DFT results

Compound & Space group & experimental value & Method & V/N [Å³ per atom] \\
\hline
BiCuS2 & No. 43 & BiCuS2 (Pnma): volume = 21.85 Å³/atom (diffraction) & MACE-MPA-0 (machine-learned potential) & 22.1 \\
C8Hf5TaW2 & No. 10 & - & PBEsol & 11.5 \\
AlIn3N3P & No. 156 & - & PBEsol & 16.2 \\
AsB5N4 & No. 119 & - & PET-OMat-S (machine-learned potential) & 7.2 \\
Mo3NbV & No. 63 & - & r²SCAN+D3(BJ)-ATM & 15.4 \\
Ni6Pd2SbSn3 & No. 25 & - & PET-OMat-S (machine-learned potential) & 16.5 \\
As3Mg2Sb & No. 36 & - & r²SCAN & 27.6 \\
As2S4Sr & No. 1 & - & AM05 & 26.1 \\